First-principles data

Ru2Cl3Br3 (Pm) was studied in PBE+D3(BJ), where its cell volume per atom equals 24 Å³ per atom.
Within LDA, Sc₃In₂Al₃N₈ (Cm, no. 8) (remark: doubtful: it includes the strain energy of another functional's geometry) is found to have a heat of formation of -1.4 eV/atom.
Mn₆RuPdN₂ (P4/mmm, no. 123) was studied in SevenNet-l3i5 (machine-learned potential), where its heat of formation equals -0.2 eV/atom.
Experiment gives unstrained NiAs2 (Pnnm) a volume of 16.29 Å³/atom (diffraction). rammelsbergite (NiAs₂) (+0.8% biaxial strain in the (001) plane) was studied in PBEsol, where its cell volume per atom equals 16 Å³ per atom.
Within PBE, SiGe (C2/c, no. 15) (at 0.5 GPa) is found to have a calculated minimum direct band gap of 0.700 eV.
LaYAl₂O₆ (P4/mmm, no. 123) was studied in r2SCAN, where its calculated energy gap equals 3.7 eV.
Within PBEsol, TaTi₂N₃ (Cm, no. 8) is found to have a heat of formation of -1.5 eV/atom.
Within PET-OMat-S (machine-learned potential), Sn3C2Ge (P63mc) is found to have a heat of formation of 0.7 eV/atom.
vacancy-ordered double perovskite Cs₂SnCl₆ (+2% biaxial strain in the (001) plane) was studied in PET-OMAD-S+D3(BJ) (machine-learned potential), where its strain energy per atom equals 1.636 meV/atom and its half-trace of the in-plane stress tensor (compression negative) equals 0.433 GPa.
cubic LuH₂ (-3% biaxial strain in the (001) plane) was studied in rSCAN, where its mean density of states in a window of roughly ±0.2 eV centred on EF equals 0.179 states/eV per atom and its mean Fermi velocity ⟨vF⟩ equals 7.730 10⁵ m/s.
LiGaSSe (P-6m2) was studied in PBE+D3(BJ), where its calculated energy gap equals 0.0 eV.
Within PBEsol, GeHf₂O₆ (C2, no. 5) is found to have a cell volume per atom of 17 Å³ per atom.